First-principles data

According to r2SCAN+rVV10, AgAlMg2Se4 [I-42m] has a ΔHf of -1.08 eV atom⁻¹. At the Boltzmann equation in PET-OMat, on a structure that the potential relaxed and DFT didn't level, Cu2NiO4Sn [P2/c] (temperature: 300) shows an average κL at 300 K (MLIP, BTE) of 13.21 W/m-K, a lattice contribution to the thermal conductivity at 300 K, maximum over all directions (Boltzmann transport, machine-learnt potential) of 22.11 W/m-K, a smallest eigenvalue of κ_lat (ML potential, phonon BTE, T = 300 K) of 7.74 W/m-K, a κph anisotropy ratio (max/min, 300 K, MLFF + BTE) of 2.86, a κL,avg (300 K, isotopically pure, BTE, MLIP) of 13.51 W/m-K and a mean frequency-normalised phonon linewidth at 300 K from MLIP-based Boltzmann transport of 1.92 %. According to r2SCAN meta-GGA, GaIrO6Te [P42nm] (temperature: 300) (remark: without scattering by electrons) has a lattice thermal conductivity along the most conductive direction at 300 K (BTE, r2SCAN) of 26.71 W/m-K, an isotopically pure average lattice thermal conductivity at 300 K (r2SCAN, BTE) of 22.83 W/m-K, a κ_lat along the a axis at 300 K from the phonon Boltzmann equation in r2SCAN of 20.44 W/m-K, a κL along b at 300 K (r2SCAN, phonon BTE) of 20.44 W/m-K and a phonon thermal conductivity along the c axis at 300 K from r2SCAN Boltzmann transport calculations of 26.71 W/m-K. At the r2SCAN meta-GGA level, GeS4Si [I-4] shows a compression modulus of 27 GPa. According to r2SCAN+U, FeK2O7V2 [P-421m] has an elastic shear modulus of 18 GPa and a modulus of elasticity in tension of 46 GPa. According to r2SCAN+rVV10, the (11-22) surface of KBeAs [P63/mmc] has an E_surf of 0.69 J/m². According to HSE06 hybrid DFT, Ga3HN3Na [Cmc21] has a ΔHf of -0.40 eV atom⁻¹. According to r2SCAN+rVV10, calcium antimonide (Ca3Sb2) [P213] has a ρ of 3.16 g/cm³ and a cohesive energy Ec of 3.54 eV atom⁻¹. According to r2SCANh, silicon mononitride (SiN) [Pbca] (remark: without LO-TO splitting) has an ω_max(Γ) of 996 cm-1. According to r2SCAN meta-GGA, hexagonal niobium disilicide has an elastic shear modulus of 152 GPa and a modulus of elasticity in tension of 357 GPa. As measured, NbSi2 (P6222) has a shear modulus of 153.2 GPa (single crystal, resonant ultrasound spectroscopy) and a Young's modulus of 362.8 GPa. According to r2SCAN meta-GGA, the Ga2N4ZnZr (101) surface [I-42m] has an E_surf of 2.01 J/m². According to r2SCAN+rVV10, Nd10Bi5O11 [I4/m] (remark: 4f moments left out; the magnetic order is undecided) has a site magnetic moment (max.) of 0.21 Bohr magnetons, a magnetisation μ0M of 0.01 T and an absolute DOS spin polarization at EF of 27 %. According to r2SCAN+U, GeMn2O6 [P42/mnm] has a compression modulus of 249 GPa. According to r2SCAN, for one domain at 0 K, BaCdGaNaS4 [I-4] has an absolute c-axis piezoelectric strain coefficient d33 of 0.0 pC/N. At the r2SCAN, from the optical spectrum level, Hf3C2Cl2 [R-3m] shows a free-carrier plasma energy of 3.68 eV. According to r2SCAN meta-GGA, N4Sc3V [P63/mmc] has a ΔHf of -1.91 eV atom⁻¹. At the the Boltzmann equation for a metal (r2SCAN, scaled by Ziman's formula, with PBEsol's spin-orbit correction) level, Au2Lu3Pd7 [P4/mmm] (spin-orbit: if heavy) shows an electrical resistivity due to phonon scattering at 77 K in the Ziman approximation, using r2SCAN with any correction for spin-orbit interaction of 0.89 μΩ·cm. According to r2SCAN meta-GGA, the (10-11) surface of akimotoite (magnesium metasilicate) [R-3] has an E_surf of 1.28 J/m². According to r2SCAN+U, silver cobalt oxide (AgCoO2) [R-3m] has a ρ of 7.99 g/cm³ and an energy relative to competing phases of 110 meV per atom. According to Boltzmann equation in r2SCAN+rVV10, with Cs's mass set to 39.1, Cs2CdSnSe4 [C2/c] (temperature: 300, mass of: Cs, mass: 39.1) has an orientation-averaged phonon thermal conductivity at 300 K from the Boltzmann transport equation using r²SCAN and a modified mass for one element of 0.31 W/m-K, a largest eigenvalue of κ_lat (r2SCAN, phonon BTE, T = 300 K, one element's mass altered) of 0.35 W/m-K, a lowest directional κL at 300 K (r2SCAN, phonon BTE, mass of one element altered) of 0.23 W/m-K, a ratio of maximum to minimum directional lattice thermal conductivity at 300 K from the Boltzmann transport equation with r2SCAN and an altered atomic mass for one element of 1.54, a r2SCAN BTE isotope-pure κph at T = 300 K, averaged over directions, with one element assigned a different mass of 0.31 W/m-K and a mean fractional linewidth ⟨Γ/ω⟩ at T = 300 K from the phonon BTE (r2SCAN, one element assigned a different mass) of 7.67 %. According to r2SCAN meta-GGA, the Li2Rh3Si5 (130) surface [Ibam] has a work function Φ of 4.03 eV. According to an independent-particle absorption spectrum (r2SCAN, shifted to G0W0's gap), O8SiSn6 [F-43m] has a calculated energy of the absorption threshold above the fundamental gap of 0.50 eV, an optical anisotropy Δn (589 nm) of 0.000 and a refractive index at 589 nm of 2.25. At the r2SCAN+U level, MgO6Rh2Ti [R3] shows a net spin moment of 0.00 μB per atom. According to r2SCAN meta-GGA, the AlGaLi2Si2 (101) surface [P-4m2] (remark: may be polar) has an E_surf of 0.96 J/m². At the r2SCAN meta-GGA level, PbLa2O5 [Pnma] shows a ΔHf of -2.71 eV atom⁻¹. According to r2SCAN, quasi-harmonic to first order, N6YZr4 [Cmcm] has a r²SCAN orientation-averaged coefficient of linear thermal expansion at 300 K of 6.7 ×10⁻⁶ K⁻¹, a r²SCAN mean coefficient of linear thermal expansion (CLTE) between 300 and 1000 K of 7.8 ×10⁻⁶ K⁻¹, a mode-averaged Grüneisen parameter at 300 K calculated with the r²SCAN functional of 1.68 and a constant-volume thermal pressure coefficient at 300 K from the r2SCAN functional of 4.22 MPa/K. According to r2SCAN meta-GGA, MgO6TiW [R3] has an elastic shear modulus of 58 GPa and a modulus of elasticity in tension of 151 GPa. According to r2SCAN meta-GGA, CaRe4Si2 [Pnnm] has a net spin moment of 0.00 μB per atom. At the r2SCAN meta-GGA level, Ti2SnO6 [P321] shows a modulus of elasticity in tension of 273 GPa. At the r2SCAN+rVV10 level, Bi4Cl7Na3O4 [I4/mmm] shows a ρ of 5.61 g/cm³, an energy relative to competing phases of 23 meV per atom and a cohesive energy Ec of 3.59 eV atom⁻¹. At the r2SCAN meta-GGA level, CuHfS3Tl [Cmcm] shows a ΔHf of -1.18 eV atom⁻¹. At the r2SCAN meta-GGA level, Zn2GaTaN4 [I-4] shows a mean atomic volume of 12.3 A^3/atom.